Simulation summary

Task: estimate the r2SCAN result for wurtzite CdS (space group P63mc).
Answer: direction-averaged hole mass mh (harmonic mean) 0.404 mₑ and Tm 1554 K
In experiments on it, the hole mass is 0.8 m_e (density-of-states) and the melting point is 1748 K (handbook value).

Q: What does GLLB-SC give for beryllium cadmium zinc telluride (BeCdZnTe3) (space group P3m1)?
A: The direction-averaged hole mass mh (harmonic mean) is 0.292 mₑ.

Task: estimate the BLYP result for cubic perovskite CsPbBr3.
Answer: direction-averaged hole mass mh (harmonic mean) 0.172 mₑ
Measurements on CsPbBr3 (Pnma) find a hole mass of 0.26 m_e (angle-resolved photoelectron spectroscopy).

Task: estimate the PBE+D3(BJ) result for tin platinum sulfide (SnPtS4) (space group C2/m) (ε_biax = +1% in the (100) plane).
Answer: direction-averaged hole mass mh (harmonic mean) 0.550 mₑ, strain-induced change in total energy 2.075 meV per atom and direction-averaged in-plane stress σip (positive for tension) 1.646 GPa